First-principles data

Within r2SCAN, HfPdGe (P21/m) is found to have an atomic volume of 16.8 A^3/atom. Within HSE06, Zn2Ta2VO8 (C2/c) is found to have an atomic volume of 11.4 A^3/atom. Within r²SCAN+rVV10, ditin trioxide (P21/c) is found to have an atomic volume of 14.9 A^3/atom. delafossite silver indium oxide (R-3m) was studied in r²SCAN+rVV10, where its atomic volume equals 14.6 A^3/atom. As measured, it has a volume of 14.63 Å³/atom (diffraction). Within r²SCANh, Ag4In3Sb(SeO4)8 (C2/m) is found to have an atomic volume of 14.8 A^3/atom. Within r2SCAN, α-BaZr(PO4)2 (C2/m) is found to have an atomic volume of 15.0 A^3/atom. Sr8RhPa3F44 (P1) was studied in r2SCAN, where its atomic volume equals 16.0 A^3/atom. Within r²SCAN+rVV10, neighborite (sodium magnesium trifluoride) is found to have an atomic volume of 11.0 A^3/atom. Measurements on it find a volume of 11.16 Å³/atom (75 K, diffraction). Na4MnO4 (P-1) was studied in r2SCAN, where its atomic volume equals 13.2 A^3/atom. Within r²SCAN+rVV10, Ca5Sn2As6 (Pbam) is found to have an atomic volume of 25.4 A^3/atom. Mg31TlGe16 (I-43m) was studied in r2SCAN, where its atomic volume equals 21.7 A^3/atom. Within r2SCAN, La4WSi5O18 (P1) (spin polarization neglected) is found to have an atomic volume of 14.1 A^3/atom. Ti4GeN3 (P63/mmc) was studied in r2SCAN, where its atomic volume equals 11.1 A^3/atom. Within r2SCAN, YU2O7 (I4) is found to have an atomic volume of 12.3 A^3/atom. Within r2SCAN, LuRuB2 (Pnma) is found to have an atomic volume of 11.9 A^3/atom. When it is measured, the volume is 11.93 Å³/atom (diffraction). Within r2SCAN, Ir16O45(NO3) (R32) (spin polarization neglected) is found to have an atomic volume of 10.6 A^3/atom.